- BiSb7Te12 (R3m), -1% isotropic strain within the (0001) plane: HSE06 calculated band gap 0.20 eV
- emplectite (CuBiS2), +3.6% isotropic strain within the (001) plane: PET-OMat-S (machine-learned potential) volume 23.0 Å³/atom; vs lab value: unstrained CuBiS2 (Pnma): volume = 21.85 Å³/atom (diffraction)
- ZrPtGe (P-43m): PBEsol density of states within about 0.4 eV of the Fermi level 0.680 states/eV per atom, energy relative to the F-43m order 440.3 meV/atom
- ZnAl (R-3m), +2% isotropic strain within the (0001) plane: PET-OMAD-S (machine-learned potential) volume 15.5 Å³/atom
- LiNbSe3 (R-3c): vdW-DF-cx volume 22.4 Å³/atom
- zirconium titanate (Pmn2_1): SevenNet-l3i5 (machine-learned potential) energy of formation -3.12 eV/atom; vs lab value: ZrTiO4 (Pbcn): formation enthalpy = -2024.1 kJ/mol (298 K)
- B20 NiSi (P213), -0.8% biaxial strain in the (001) plane: PBE density 6.280 g/cm³, mean distance to the nearest neighbour 2.362 Å, shortest distance from Ni to its first shell of neighbours 2.362 Å, longest distance from Ni to its first shell of neighbours 2.460 Å, strain normal to the (001) plane 1.109 %; vs lab value: unstrained NiSi (orthorhombic, Pnma): density = 5.97 g/cm³ (calculated from X-ray lattice constants)
- ScGe2SbS5 (P3m1): PET-OMAD-S (machine-learned potential) (remark: doubtful: it includes the strain energy of another functional's geometry) energy of formation -0.71 eV/atom
- Cd2SSe (P3m1), +1% biaxial strain in (0001), no Poisson relaxation: rSCAN calculated band gap 1.05 eV
- fct iron platinum: PBEsol density of states within about 0.2 eV of the Fermi level 0.678 states/eV per atom, mean Fermi velocity 5.008 10⁵ m/s, spin polarisation near the Fermi level -42.70 %, largest spin moment on one atom 3.006 μB; vs lab value: ordered moment = 2.8 μB (for Fe, by neutron diffraction, on a bulk sample)
- TaNbB2 (Amm2), uniaxial strain ε = +2% along [100]: PBE calculated band gap 0.00 eV
- CsCu4Se3 (P4/mmm): revPBE density of states within about 0.2 eV of the Fermi level 0.505 states/eV per atom
- 1T-titanium(IV) telluride, uniaxial strain ε = +2.4% along [1-100]: revPBE density of states within about 0.2 eV of the Fermi level 0.470 states/eV per atom, mean Fermi velocity 4.407 10⁵ m/s
- ZrTi3O8 (P2), uniaxial strain ε = +0.8% along [001]: r2SCAN volume 10.8 Å³/atom
- aluminum(III) oxide (R3m), uniaxial strain ε = +0.8% along [0001]: GW (G₀W₀@PBE) calculated band gap 6.34 eV; vs lab value: unstrained Al2O3 (phase not stated): band gap = 8.8 eV
- beta-trisilicon tetranitride, -2% isotropic strain within the (10-10) plane: HSE06@PBE calculated band gap 5.96 eV; vs lab value: unstrained Si3N4 (amorphous): band gap = 5.0 eV (298 K)